{"compound": "Ta2Se5 (tantalum selenide)", "space_group": "#59", "method": "HSE06+D3(BJ)", "calculated smallest direct gap [eV]": 1.505}
{"compound": "LaBiGeN2O2", "space_group": "P3m1", "method": "B3PW91", "calculated smallest direct gap [eV]": 3.122}
{"compound": "Hf3Br2Cl4", "space_group": "P3m1", "method": "HSEsol", "calculated smallest direct gap [eV]": 2.093}
{"compound": "In2AlTeSe2", "space_group": "Cm", "method": "HSE06+D3", "calculated smallest direct gap [eV]": 1.561}
{"compound": "rhombohedral germanium telluride", "system": "+1.5% [1-100]/[11-20] shear strain", "method": "OFR2", "calculated smallest direct gap [eV]": 0.566}
{"compound": "CsPo", "space_group": "Pbam", "method": "HSE06", "calculated smallest direct gap [eV]": 1.462}
{"compound": "In2Si2O7", "space_group": "C2/m", "system": "-1.6% uniaxial strain along [001]", "method": "r2SCAN", "calculated smallest direct gap [eV]": 3.588}
{"compound": "C4H6O4", "space_group": "#14", "method": "mTASK", "calculated smallest direct gap [eV]": 4.666}
{"compound": "C10H8BrN3O2", "space_group": "P21/m", "method": "HSE06+D3(BJ)", "calculated smallest direct gap [eV]": 3.339}
{"compound": "pentafluorophenylsilver (AgC6F5)", "space_group": "#63", "system": "+3.38% [001]/[100] shear strain", "method": "PBE0", "calculated smallest direct gap [eV]": 5.425}
{"compound": "AgAu3Hg4S4 (silver gold mercury sulfide)", "space_group": "#2", "system": "biaxial ε∥ = +3%, (100) plane", "method": "HSE06", "calculated smallest direct gap [eV]": 1.881, "energy relative to the unstrained cell [meV/atom]": 4.769, "mean in-plane stress, positive in tension [GPa]": 0.895}
{"compound": "GeBiSe3", "space_group": "#148", "method": "GW (G₀W₀@HSE06)", "calculated smallest direct gap [eV]": 1.306}
{"compound": "SnCd3SeTe3", "space_group": "#38", "method": "r²SCAN-L", "calculated smallest direct gap [eV]": 0.946}
{"compound": "CsSrCO3F", "space_group": "#187", "system": "biaxial ε∥ = -1%, (11-20) plane", "method": "HSE06", "calculated smallest direct gap [eV]": 6.048, "energy relative to the unstrained cell [meV/atom]": 1.221, "mean in-plane stress, positive in tension [GPa]": -0.890}
{"compound": "Mg2PbZnS4 (magnesium lead zinc sulfide)", "space_group": "#156", "method": "DD-r²SCANH", "calculated smallest direct gap [eV]": 2.797}
{"compound": "Ga2Al4P3Sb3", "space_group": "P-4m2", "system": "P-4m2 order with 44% unlike pairs", "method": "r2SCAN", "calculated smallest direct gap [eV]": 0.796}
{"compound": "Li3BiO4", "space_group": "I-43m", "system": "on the lattice of Li3NbO4", "method": "TASK", "calculated smallest direct gap [eV]": 2.685}
{"compound": "SrN6 (strontium nitride)", "space_group": "#11", "method": "r2SCAN", "calculated smallest direct gap [eV]": 4.301}
{"compound": "In2Ga3Al3Sb8 (indium gallium aluminum antimonide)", "space_group": "#156", "method": "r2SCAN", "calculated smallest direct gap [eV]": 0.282}
{"compound": "Ga6AsSb5", "space_group": "C222", "method": "evGW@r²SCAN", "calculated smallest direct gap [eV]": 0.917}
{"compound": "LiBSe2", "space_group": "I-42d", "method": "GW (G₀W₀@HSE06)", "calculated smallest direct gap [eV]": 3.341, "median energy of the optical transitions [eV]": 7.377}
{"compound": "ε-FeSi", "space_group": "P213", "system": "+1.5% uniaxial strain along [110]", "experiment": "unstrained FeSi (cubic FeSi (B20), P213): smallest direct gap 0.07 eV (single crystal, 7 K, spectroscopic ellipsometry)", "method": "M06-SX", "remark": "doubtful: the k-points may have missed a band edge, or a crossing of bands", "calculated smallest direct gap [eV]": 2.130}
{"compound": "boron nitride (BN)", "space_group": "#187", "experiment": "BN (hexagonal (h-BN), P63/mmc): smallest direct gap 6.45 eV (film, doped, 300 K, photocurrent excitation spectroscopy)", "method": "DD-r²SCANH", "calculated smallest direct gap [eV]": 6.895}
{"compound": "C3H8ClNO4", "space_group": "#14", "system": "4 GPa", "method": "HSE06+D3", "calculated smallest direct gap [eV]": 8.485}